{"compound": "Rb₂BaCd₂S₄", "space_group": "No. 12", "method": "WC", "remark": "doubtful: it includes the strain energy of another functional's geometry", "formation energy [eV/atom]": -1.17}
{"compound": "Fe9Al2Ga", "space_group": "P-3m1", "method": "r²SCAN", "volume [Å³/atom]": 12.1}
{"compound": "Ru₂RhPt(110) slab", "space_group": "No. 99", "system": "5.7 Å thick", "method": "PBEsol", "computed band gap [eV]": 0.00}
{"compound": "Hf₂Co₃Si₄", "space_group": "No. 14", "method": "PBEsol", "formation energy [eV/atom]": -0.86}
{"compound": "Fe₄CoAl", "system": "(110) film, t ≈ 8 Å, outermost Al atoms replaced with Ga", "method": "r²SCAN", "work function [eV]": 4.82}
{"compound": "Zr₄RhGa", "space_group": "No. 97", "system": "neutral rhodium vacancy, 24-atom cell, μi = μi(pure element)", "method": "r2SCAN+D3(BJ)", "formation energy [eV]": 2.72}
{"compound": "Y₂Ge₅(100) slab", "space_group": "No. 59", "system": "9.7 Å thick", "method": "HSE06", "remark": "doubtful: it includes the strain energy of another functional's geometry", "surface energy [J/m2]": 1.04}
{"compound": "ZrVRh₆", "space_group": "No. 123", "method": "PBEsol", "density of states within about 0.4 eV of the Fermi level [states/eV per atom]": 0.768}
{"compound": "CsBr₂F", "space_group": "No. 123", "method": "r2SCAN+rVV10", "volume [Å³/atom]": 32.1}
{"compound": "ordered MoVS₃.₅Te₀.₅", "space_group": "No. 156", "system": "neutral tellurium-on-sulfur antisite defect (site 6 of 7), simulation box of 36 atoms", "method": "HSE06+D3(BJ)", "remark": "doubtful", "density of states within about 0.4 eV of the Fermi level [states/eV per atom]": 0.072}
{"compound": "ordered Sn₀.₃₁₂₅Ge₀.₆₈₇₅", "space_group": "No. 6", "system": "indium atom occupying a tin lattice site (site 5 of 5), 1 of 10 replaced", "method": "SOGGA", "remark": "doubtful: it includes the strain energy of another functional's geometry", "substitution energy [eV]": 0.21}
{"compound": "HfTaSSe3", "space_group": "P3m1", "system": "neutral Hf vacancy, 24-atom cell, from the pure elements", "method": "rVV10", "formation energy [eV]": 5.91}
{"compound": "V₆CrGa", "space_group": "No. 200", "method": "r²SCAN", "Poisson's ratio (Hill average)": 0.321, "longitudinal speed of sound in a polycrystal [km/s]": 6.707, "transverse speed of sound in a polycrystal [km/s]": 3.441, "elastic Debye temperature [K]": 487.2}
{"compound": "AgP₂BiS₆", "space_group": "No. 2", "system": "selenium atom occupying a sulfur lattice site (site 2 of 6), 1 of 24 replaced", "method": "PBEsol", "computed widest gap near the Fermi level [eV]": 1.042, "computed gap between filled and empty levels [eV]": 1.042, "measured": "undoped AgP2BiS6 (P-1): band gap = 1.7 eV (powder, 295 K, diffuse reflectance)"}
{"compound": "ordered GaAs₀.₁₂₅Sb₀.₈₇₅", "space_group": "No. 3", "system": "neutral antimony-on-gallium antisite defect (site 2 of 4), 32-atom cell, μi = μi(pure element)", "method": "HSE06", "remark": "doubtful: it includes the strain energy of another functional's geometry", "formation energy [eV]": 2.36}
{"compound": "AgIn₃(11-20) slab", "space_group": "No. 187", "system": "9.7 Å thick", "method": "r²SCAN", "remark": "doubtful: the cells may differ in a second way, such as a distortion that only some of them made, so their differences needn't come from the stated change", "work function [eV]": 4.03}
{"compound": "ScBiO₃(010) slab", "space_group": "No. 14", "system": "11.1 Å thick", "method": "HSE06", "computed band gap [eV]": 3.23}
{"compound": "ZrNb₂VN₄", "space_group": "No. 44", "method": "PBEsol", "volume [Å³/atom]": 10.3}
{"compound": "ordered Hf₀.₅Zr₀.₅Ta₂", "space_group": "No. 216", "system": "vanadium atom occupying a hafnium lattice site, 1 of 4 replaced", "method": "PBEsol", "remark": "doubtful", "substitution energy [eV]": 1.33}
{"compound": "PtAg₃", "system": "(11-20) film, approx. thickness: 8 Å, orientation: {110} (parent cubic basis)", "method": "HSE06", "computed band gap [eV]": 0.00}
{"compound": "Pt₄Pd₄Bi(100) slab", "space_group": "No. 139", "system": "4.2 Å thick", "method": "HISS", "density of states within about 0.2 eV of the Fermi level [states/eV per atom]": 0.711}
{"compound": "BaSr2Zn", "space_group": "P4mm", "system": "neutral Ba-on-Sr antisite (12-fold site), 32-atom cell", "method": "r²SCAN", "density of states within about 0.4 eV of the Fermi level [states/eV per atom]": 1.013}
{"compound": "hexagonal titanium diboride", "method": "LDA", "density of states within about 0.4 eV of the Fermi level [states/eV per atom]": 0.135}
{"compound": "K₃B₆O₁₀Br", "space_group": "No. 160", "method": "HSE06", "lattice constant a [Å]": 10.12, "lattice constant c [Å]": 8.944, "measured": "a = 10.115, c = 8.859 Å (single crystal)"}